In experiments on AlAs (F-43m), the formation enthalpy is -116.3 kJ/mol (298.15 K). When WZ AlAs is calculated with r2SCAN+rVV10, the energy of formation is -0.6 eV/atom.
We ran r2SCAN meta-GGA on PbRb4O4 in P-1, triclinic and found that its energy of formation is -1.4 eV/atom.
We ran r2SCAN meta-GGA on TcCuO4 in P-43m, cubic and found that its energy of formation is -1.3 eV/atom.
We ran DFT (PBE) on IrBa2LiP in P63/mmc, hexagonal and found that its energy of formation is -0.3 eV/atom.
When ThBe2N2 in P-3m1, trigonal is calculated with r2SCAN meta-GGA, the energy of formation is -1.1 eV/atom.
In the lab, MoUO6 (P21/c) shows a formation enthalpy of -1972 kJ/mol (give or take 0.017, at 298 K, by scanning calorimetry of its decomposition). When MoUO6 in P21/m, monoclinic is calculated with r2SCAN+rVV10, the energy of formation is -2.6 eV/atom.
We ran r2SCAN meta-GGA on LuAgS2 in I41md, tetragonal and found that its energy of formation is -1.5 eV/atom.
We ran r2SCAN meta-GGA on Cu3Mg5Sb5 in I-4m2, tetragonal and found that its energy of formation is -0.3 eV/atom.
When Rh7Si6Te8 in P21/c, monoclinic is calculated with r2SCAN meta-GGA, the energy of formation is -0.5 eV/atom.
We ran r2SCAN meta-GGA on MnP-type WP in Pnma and found that its energy of formation is -0.4 eV/atom.
When Rh3HfB4 in P63/m, hexagonal is calculated with r2SCAN meta-GGA, the energy of formation is -0.6 eV/atom.
When Ni2Y2Br in P63/mmc, hexagonal is calculated with DFT (PBEsol), the energy of formation is -0.8 eV/atom.
When MoNa2O4 (Fd-3m) is measured, the formation enthalpy is -1466 kJ/mol (powder, 298.15 K, solution calorimetry in NaOH solution). When MoNa2O4 in Pnma, orthorhombic is calculated with DFT (PBEsol), the energy of formation is -2.1 eV/atom.
When VRuN in P3m1, trigonal is calculated with r2SCAN+rVV10, the energy of formation is -0.8 eV/atom.
When cubic SrCsCl3 is calculated with r2SCAN meta-GGA, the energy of formation is -2.6 eV/atom.
We ran r2SCAN meta-GGA on Ca3PBrCl2 in P4/mmm, tetragonal and found that its energy of formation is -2.2 eV/atom.